According to r²SCAN, MnWB (manganese tungsten boride) (space group #127) (at the lattice parameters of MoWB) (remark: doubtful) has an elastic constant C44 of 97.92 GPa, a Poisson's ratio (Hill average) of 0.004, a longitudinal speed of sound in a polycrystal of 4.766 km/s, a transverse speed of sound in a polycrystal of 3.364 km/s and an elastic Debye temperature of 471.8 K.
At the PET-MAD-S 1.6 (machine-learned potential) level, Ti4C2AsSe (space group #187) shows an elastic constant C44 of 147.1 GPa, a Poisson's ratio (Hill average) of 0.177, a longitudinal speed of sound in a polycrystal of 7.348 km/s, a transverse speed of sound in a polycrystal of 4.603 km/s and an elastic Debye temperature of 635.9 K.
At the SevenNet-l3i5 (machine-learned potential) level, Cs2LiCrF6 (cesium lithium chromium fluoride) (space group #164) shows an elastic constant C44 of 1.88 GPa, a Poisson's ratio (Hill average) of 0.353, a longitudinal speed of sound in a polycrystal of 2.747 km/s, a transverse speed of sound in a polycrystal of 1.311 km/s and an elastic Debye temperature of 167.0 K.
At the PET-OMat-S (machine-learned potential) level, KYbSe2 (potassium ytterbium selenide) (space group #194) shows an elastic constant C44 of 21.32 GPa, a Poisson's ratio (Hill average) of 0.234, a longitudinal speed of sound in a polycrystal of 3.583 km/s, a transverse speed of sound in a polycrystal of 2.111 km/s and an elastic Debye temperature of 227.6 K.
At the PET-MAD-S 1.6 (machine-learned potential) level, Rb2AgAuH6 (space group I4/mmm) shows an elastic constant C44 of 21.00 GPa, a Poisson's ratio (Hill average) of 0.132, a longitudinal speed of sound in a polycrystal of 2.901 km/s, a transverse speed of sound in a polycrystal of 1.889 km/s and an elastic Debye temperature of 246.9 K.
According to MACE-MPA-0 (machine-learned potential), Rb2InBiI6 (rubidium indium bismuth iodide) (space group #146) has an elastic constant C44 of 5.85 GPa, a Poisson's ratio (Hill average) of 0.355, a longitudinal speed of sound in a polycrystal of 2.032 km/s, a transverse speed of sound in a polycrystal of 0.963 km/s and an elastic Debye temperature of 87.05 K.
According to MACE-MPA-0 (machine-learned potential), Nb3In intermetallic (space group #123) has an elastic constant C44 of 65.73 GPa, a Poisson's ratio (Hill average) of 0.320, a longitudinal speed of sound in a polycrystal of 4.942 km/s, a transverse speed of sound in a polycrystal of 2.545 km/s and an elastic Debye temperature of 317.3 K.
At the SevenNet-l3i5 (machine-learned potential) level, Zn2Mg2S3Te (space group #160) shows an elastic constant C44 of 11.44 GPa, a Poisson's ratio (Hill average) of 0.359, a longitudinal speed of sound in a polycrystal of 4.541 km/s, a transverse speed of sound in a polycrystal of 2.132 km/s and an elastic Debye temperature of 247.8 K.
According to GGA-PBEsol, FeBaSeO6 (space group #149) has an elastic constant C44 of 38.56 GPa, a largest spin moment on one atom of 1.669 μB, a Poisson's ratio (Hill average) of 0.310, a longitudinal speed of sound in a polycrystal of 5.851 km/s, a transverse speed of sound in a polycrystal of 3.069 km/s and an elastic Debye temperature of 430.6 K.
At the SevenNet-0 (machine-learned potential) level, Na2ScInCl6 (sodium scandium indium chloride) (space group #146) (R3 configuration, 50% heteroatomic pairs) shows an elastic constant C44 of 7.48 GPa, a highest zone-centre vibration of the computed cell of 286.0 cm⁻¹, an energy relative to the R3 order with 100% unlike pairs of -8.930 meV/atom, a Poisson's ratio (Hill average) of 0.323, a longitudinal speed of sound in a polycrystal of 3.282 km/s and a transverse speed of sound in a polycrystal of 1.680 km/s.
According to BEEF-vdW, IrGe2 (iridium germanide) (space group #225) has an elastic constant C44 of 24.49 GPa, a Poisson's ratio (Hill average) of 0.417, a longitudinal speed of sound in a polycrystal of 3.922 km/s, a transverse speed of sound in a polycrystal of 1.479 km/s and an elastic Debye temperature of 190.6 K.
According to HSE, Ta2Cd intermetallic (space group #139) has an elastic constant C44 of 114.8 GPa.
At the SevenNet-0 (machine-learned potential) level, Co2NiMoO6 (cobalt nickel molybdenum oxide) (space group #146) shows an elastic constant C44 of 43.59 GPa, a Poisson's ratio (Hill average) of 0.359, a longitudinal speed of sound in a polycrystal of 5.896 km/s, a transverse speed of sound in a polycrystal of 2.765 km/s and an elastic Debye temperature of 419.5 K.
At the PET-OMat-S (machine-learned potential) level, Ti2Co3Ni2Al3 intermetallic (space group #99) shows an elastic constant C44 of 84.57 GPa, a Poisson's ratio (Hill average) of 0.340, a longitudinal speed of sound in a polycrystal of 6.110 km/s, a transverse speed of sound in a polycrystal of 3.005 km/s and an elastic Debye temperature of 433.8 K.
At the PET-OMat-S (machine-learned potential) level, Au5Pd intermetallic (space group #123) shows an elastic constant C44 of 29.02 GPa, a Poisson's ratio (Hill average) of 0.444, a longitudinal speed of sound in a polycrystal of 3.062 km/s, a transverse speed of sound in a polycrystal of 0.970 km/s and an elastic Debye temperature of 126.7 K.
At the GGA-PBEsol level, RhCo2 intermetallic (space group #227) shows an elastic constant C44 of 106.3 GPa, a largest spin moment on one atom of 1.838 μB, a Poisson's ratio (Hill average) of 0.325, a longitudinal speed of sound in a polycrystal of 6.027 km/s, a transverse speed of sound in a polycrystal of 3.069 km/s and an elastic Debye temperature of 450.9 K.
At the PET-OMat-S (machine-learned potential) level, KTlBiH (potassium thallium bismuth hydride) (space group #156) (at the lattice parameters of KInBiH) shows an elastic constant C44 of 10.48 GPa, a Poisson's ratio (Hill average) of 0.296, a longitudinal speed of sound in a polycrystal of 2.206 km/s, a transverse speed of sound in a polycrystal of 1.187 km/s and an elastic Debye temperature of 126.0 K.
At the PET-OMat-S (machine-learned potential) level, MnCo2Al3 (space group I4/mmm) shows an elastic constant C44 of 128.3 GPa, a Poisson's ratio (Hill average) of 0.261, a longitudinal speed of sound in a polycrystal of 6.949 km/s, a transverse speed of sound in a polycrystal of 3.954 km/s and an elastic Debye temperature of 572.1 K.
At the MACE-MPA-0 (machine-learned potential) level, Ti2IrGe2 (titanium iridium germanide) (space group #127) shows an elastic constant C44 of 104.2 GPa, a Poisson's ratio (Hill average) of 0.295, a longitudinal speed of sound in a polycrystal of 5.637 km/s, a transverse speed of sound in a polycrystal of 3.039 km/s and an elastic Debye temperature of 405.8 K.
Measurements on NbAs (I41md) find a Debye temperature of 450 K (Weyl semimetal phase, single crystal, calorimetric, thermal relaxation calorimetry). According to GGA-PBEsol, NbAs (niobium arsenide) (space group #109) has an elastic constant C44 of 92.56 GPa, a Poisson's ratio (Hill average) of 0.272, a longitudinal speed of sound in a polycrystal of 6.125 km/s, a transverse speed of sound in a polycrystal of 3.427 km/s and an elastic Debye temperature of 440.3 K.
According to PET-MAD-S 1.6 (machine-learned potential), Ca2SnO4 (space group I4/mmm) (at 16 GPa) has an elastic constant C44 of 60.59 GPa, a Poisson's ratio (Hill average) of 0.317, a longitudinal speed of sound in a polycrystal of 7.913 km/s, a transverse speed of sound in a polycrystal of 4.094 km/s and an elastic Debye temperature of 588.4 K.
According to PET-OMat-S (machine-learned potential), LiSc4Co2 (space group R-3m) has an elastic constant C44 of 30.33 GPa, a Poisson's ratio (Hill average) of 0.384, a longitudinal speed of sound in a polycrystal of 4.943 km/s, a transverse speed of sound in a polycrystal of 2.147 km/s and an elastic Debye temperature of 275.4 K.
At the GGA-PBEsol level, V3MoC4 (vanadium molybdenum carbide) (space group #123) shows an elastic constant C44 of 180.8 GPa, a Poisson's ratio (Hill average) of 0.234, a longitudinal speed of sound in a polycrystal of 9.616 km/s, a transverse speed of sound in a polycrystal of 5.665 km/s and an elastic Debye temperature of 894.1 K.
According to PET-OMat-S (machine-learned potential), NbCu8 intermetallic (space group #139) has an elastic constant C44 of 74.32 GPa, a Poisson's ratio (Hill average) of 0.389, a longitudinal speed of sound in a polycrystal of 4.624 km/s, a transverse speed of sound in a polycrystal of 1.968 km/s and an elastic Debye temperature of 283.6 K.
According to PET-OMat-S (machine-learned potential), Hf3Te2Se (space group #155) has an elastic constant C44 of 111.4 GPa, a Poisson's ratio (Hill average) of 0.246, a longitudinal speed of sound in a polycrystal of 4.441 km/s, a transverse speed of sound in a polycrystal of 2.578 km/s and an elastic Debye temperature of 302.6 K.
According to EAM (force field), ZrAu8 (space group I4/mmm) has an elastic constant C44 of 36.15 GPa, a Poisson's ratio (Hill average) of 0.432, a longitudinal speed of sound in a polycrystal of 3.148 km/s, a transverse speed of sound in a polycrystal of 1.088 km/s and an elastic Debye temperature of 140.5 K.
According to MACE-MPA-0 (machine-learned potential), NbGe2O6 (space group #162) has an elastic constant C44 of 126.9 GPa, a Poisson's ratio (Hill average) of 0.274, a longitudinal speed of sound in a polycrystal of 7.441 km/s, a transverse speed of sound in a polycrystal of 4.151 km/s and an elastic Debye temperature of 625.1 K.
At the PET-OMAD-S (machine-learned potential) level, LaYSbBi (space group #160) shows an elastic constant C44 of 40.32 GPa, a Poisson's ratio (Hill average) of 0.332, a longitudinal speed of sound in a polycrystal of 3.304 km/s, a transverse speed of sound in a polycrystal of 1.658 km/s and an elastic Debye temperature of 174.1 K.
According to PET-OMAD-S (machine-learned potential), CdSnBr6 (cadmium tin bromide) (space group #148) has an elastic constant C44 of 14.53 GPa, a Poisson's ratio (Hill average) of 0.274, a longitudinal speed of sound in a polycrystal of 2.806 km/s, a transverse speed of sound in a polycrystal of 1.566 km/s and an elastic Debye temperature of 168.8 K.
According to PET-OMat-S (machine-learned potential), MnGa2 (space group P4/mmm) has an elastic constant C44 of 62.06 GPa, a Poisson's ratio (Hill average) of 0.220, a longitudinal speed of sound in a polycrystal of 5.346 km/s, a transverse speed of sound in a polycrystal of 3.202 km/s and an elastic Debye temperature of 417.6 K.
According to MACE-MPA-0 (machine-learned potential), Ba3Au2Zn2P4 (space group P-3m1) has an elastic constant C44 of 29.35 GPa, a Poisson's ratio (Hill average) of 0.280, a longitudinal speed of sound in a polycrystal of 3.954 km/s, a transverse speed of sound in a polycrystal of 2.184 km/s and an elastic Debye temperature of 249.1 K.
According to MACE-MPA-0 (machine-learned potential), Fe4NiAl5 intermetallic (space group #123) has an elastic constant C44 of 138.0 GPa, a Poisson's ratio (Hill average) of 0.246, a longitudinal speed of sound in a polycrystal of 6.856 km/s, a transverse speed of sound in a polycrystal of 3.978 km/s and an elastic Debye temperature of 578.6 K.